Calculated properties

| formula | symmetry | system | method | remark | result | experiment |
|---|---|---|---|---|---|---|
| Ag1 Se1 Te2 | I4/mmm, tetragonal | - | DFT-PBE | - | N(E) within ~0.2 eV of E<sub>F</sub> 0.388 states/eV per atom; mean magnitude of the group velocity on the Fermi surface 8.942 10⁵ m/s | - |
| hafnium tin oxide (HfSnO<sub>4</sub>) | Cmmm, orthorhombic | (1 0 0) face, 16.9 Å film | DFT (LDA) | - | ionization energy 7.7 eV | - |
| NiGa2S4 | - | neutral Ga vacancy in a sheet, 28-atom cell | DFT-r2SCAN | - | net spin magnetisation per cell 5 μ_B; highest spin magnetic moment among all atomic sites 1.197 μ_B | - |
| Cd3 S1 Se1 Te1 | P3m1, trigonal | - | revPBE | doubtful: it includes the strain energy of another functional's geometry | enthalpy of formation -0.5 eV/atom | - |
| ordered Al<sub>0.75</sub>Ga<sub>0.25</sub>N | P-43m, cubic | - | HSE06@PBE | - | computed electronic band gap 4.6 eV | Al0.75Ga0.25N (alloy, wurtzite, P63mc): band gap = 5.25 eV (film, 300 K, deep-UV photoluminescence) |
| Ge1 Te1 Zr1 | P4/nmm, tetragonal | - | DFT-HSE06 | - | computed electronic band gap 0.0 eV | band gap = 0 eV (tetragonal ZrSiS-type (PbFCl-type), metallic, no gap) |
| Ag-Pb compound AgPb | Pm-3m, cubic | (1 1 0) face, 7.8 Å film | revPBE | - | work function Φ 4.0 eV | - |
| CaMgRh4O8 | F-43m | - | MACE-MPA-0 (machine-learned potential) | - | incompressibility 149 GPa | - |